rock-salt SnSe, V_Sn (q = 0), Se-rich case, periodic cell with 32 atoms | GGA-PBEsol | formation energy: -0.05 eV
HfCo2Si2(100) (I4/mmm, no. 139), slab thickness = 3.7 Å | GGA-PBE | surface energy: 2.31 J/m2
Co5Y (P6/mmm, no. 191) | GGA-PBEsol | volumetric mass density: 8.084 g/cm^3 | average nearest-neighbour interatomic distance: 2.461 Å | lattice parameter a: 4.833 Å | length of lattice vector c: 3.894 Å | average distance from Co to its 6 nearest neighbors: 2.400 Å; vs observed: density 7.6 g/cm³ (X-ray density), a = 4.942, c = 3.976 Å (diffraction)
germanane (GeH) (P-3m1, no. 164), two-dimensional structure, 2-layer slab | r²SCAN+rVV10 | thickness d from the bottommost to the topmost atom: 8.826 Å | mean interlayer distance: 5.016 Å
ordered Cs0.75Rb0.25H (Pm-3m, no. 221) | GGA-PBE | average ε∞: 3.090 | polarization-averaged long-wavelength refractive index: 1.758 | double refraction (ne − no): 0.000
ZrTi2N3 (Immm), (001) surface, 18.6 Å film | PET-MAD-S 1.6 (machine-learned potential) | surface energy: 3.13 J/m2
low cristobalite (SiO2), (001) surface plane, slab thickness = 8.8 Å | GGA-PBE (remark: doubtful: it includes the strain energy of another functional's geometry) | surface energy: 1.91 J/m2; vs observed: SiO2 (amorphous): mean surface energy 0.26 J/m² (296 K, total surface energy (enthalpy), heat of solution)
VN (F-43m) | LDA | mean density of states in a window of roughly ±0.2 eV centred on EF: 0.936 states/eV per atom | mean Fermi velocity ⟨vF⟩: 2.479 10⁵ m/s
MgSiO3(11-20) (R3c, no. 161), slab thickness = 9.8 Å | HSE06@PBE | IP: 7.82 eV
AlCo, (110)-oriented film, ca. 10 Å thick | GGA-PBEsol | lattice parameter a: 2.830 Å | b-axis length: 4.002 Å | average nearest-neighbour interatomic distance: 2.417 Å | thickness d from the bottommost to the topmost atom: 8.184 Å
L12 PtCu3(111), slab thickness = 8.6 Å | GGA-PBE | work function: 4.95 eV
ordered CsI0.75Br0.25 (Im-3m, no. 229), O_i (q = 0), 32-atom cell, chemical potentials of the pure elements | GGA-PBE | formation energy: 0.40 eV